pyrite-type RuSe2
functional: PBE+D3(BJ)
B0: 153 GPa

InAlSb2 (space group P-4m2)
functional: DFT (r2SCAN)
B0: 49 GPa

TaLaO4 (space group P2/c)
functional: DFT (PBEsol)
B0: 147 GPa

AlCo2Mo (space group P4/mmm)
functional: DFT (PBE)
B0: 217 GPa

AlGa2NAs2 (space group P3m1)
functional: DFT (PBEsol)
B0: 89 GPa

MgPd2Li (space group Fm-3m)
functional: PET-OMat-S (machine-learned potential)
B0: 84 GPa

PbNa2SiO4 (space group Pmmm)
functional: PBE+D3(BJ)
B0: 103 GPa

Fe (space group Fm-3m)
functional: SCAN
B0: 352 GPa
experiment: Fe (Im-3m): bulk modulus 169.8 GPa (293 K, soft)

simple cubic Bi (space group Pm-3m)
functional: DFT (PBE)
B0: 47 GPa
experiment: Bi (R-3m): bulk modulus 31.3 GPa (293 K)

epsilon-FeSi-type NiSi
functional: MACE-MPA-0 (machine-learned potential)
B0: 188 GPa
experiment: bulk modulus 161 GPa (powder, diamond anvil cell XRD at room temperature)

NiCo2Cu3 (space group P4/mmm)
functional: EAM (force field)
B0: 146 GPa

t-ZrO2
functional: DFT (PBEsol)
B0: 189 GPa
experiment: ZrO2 (ZrO2 type, 7-coordinated, P21/c): bulk modulus 210 GPa

L12 AgPt3 (space group Pm-3m)
functional: DFT (PBEsol)
B0: 241 GPa

ordered Hg0.5Cd0.5Se (space group P3m1)
functional: Stillinger-Weber (force field)
B0: 53 GPa

TiBaO3 (space group Pm-3m), lattice parameters set to BaTaO3 values
functional: PET-MAD-S 1.6 (machine-learned potential)
B0: 130 GPa
experiment: unstrained TiBaO3 (cubic perovskite, Pm-3m): bulk modulus 200 GPa

fluorite TiO2
functional: PET-MAD-S 1.6 (machine-learned potential)
B0: 272 GPa
experiment: TiO2 (rutile, P42/mnm): bulk modulus 217.1 GPa (isotropic polycrystalline average)